## TaS2 (R-3m, no. 166), -2.4% uniaxial deformation along [1-100], cell otherwise fixed
HSE06+D3(BJ) results
lowest q = 0 optical phonon frequency ν_opt (minus sign if imaginary): 240.9 cm⁻¹

## FeMnO3 (R-3)
LDA results
DOS near EF (about ±0.2 eV): 0.403 states/eV per atom
spin polarization near the Fermi level: -99.19 %
maximum local spin moment: 3.353 μ_B

## Sr3ZnO (Pm-3m, no. 221)
PBEsol results
mean atomic volume: 26.5 Å³ per atom

## CdSiO3 (R-3, no. 148)
r2SCAN results
static relative permittivity: 11.6

## BaLa2Ga3 (P4/mmm)
r2SCAN results
remark: without LO-TO splitting
highest Γ-point phonon frequency: 123 cm⁻¹

## MoPdZn2 (P4/mmm, no. 123)
PET-OMat-S (machine-learned potential) results
lowest q = 0 optical phonon frequency ν_opt (minus sign if imaginary): 99.70 cm⁻¹

## Cs2Na3LiF6 (C2)
PBEsol results
E_f: -2.70 eV atom⁻¹

## AgCuAl (I4mm)
r2SCAN results
remark: doubtful: it relaxed to a cell whose proportions differ from the given one's by over 8%
mean atomic volume: 14.3 Å³ per atom

## YNiSiN (P4/nmm)
SevenNet-l3i5 (machine-learned potential) results
mean atomic volume: 14.2 Å³ per atom

## VCr3Se5S (P1, no. 1)
GW (G0W0 from r²SCAN) results
remark: doubtful
theoretical VBM–CBM gap: 0.81 eV

## AuAlS2 (I4/mcm, no. 140), in the InAlS2 lattice
LDA results
DOS near EF (about ±0.2 eV): 0.241 states/eV per atom

## MgGeN2 (R-3m, no. 166), biaxial ε∥ = -1.5%, (10-10) plane
PBEsol results
theoretical VBM–CBM gap: 2.44 eV
experimental value: MgGeN2 (Pna21): band gap 4.28 eV (film, optical transmittance)